Simulation summary

Crystal, Symmetry, System, Theory, Result, observed
Al3GaN4, Pmn2_1, "neutral missing Al atom (site 2 of 3), 32-site supercell", HSE06@PBE, calculated largest eigenvalue gap in the neighborhood of the Fermi level 2.773 eV; calculated gap between the highest occupied and lowest unoccupied levels 1.402 eV; net spin magnetic moment per cell 1 Bohr magnetons; largest single-site spin moment (m_max) 0.170 Bohr magnetons, "Al3GaN4 (alloy, P63mc): band gap = 5.2 eV (film, doped, 295 K, photoluminescence)"
Rh2O3(III)-type diindium trioxide, -, "neutral missing In atom (site 1 of 2), 40-site supercell", PBEsol, calculated largest eigenvalue gap in the neighborhood of the Fermi level 0.767 eV; calculated gap between the highest occupied and lowest unoccupied levels 0.000 eV, "undoped In2O3 (Ia-3): band gap = 2.7 eV (300 K, indirect)"
BaSrMgWO6, F-43m, "neutral Mg-on-W antisite, 40-atom cell", PBE, calculated largest eigenvalue gap in the neighborhood of the Fermi level 2.586 eV; calculated gap between the highest occupied and lowest unoccupied levels 0.000 eV, -
Hf4S5ClSe2, P3m1, far pair, LDA, calculated largest eigenvalue gap in the neighborhood of the Fermi level 0.535 eV; calculated gap between the highest occupied and lowest unoccupied levels 0.000 eV, -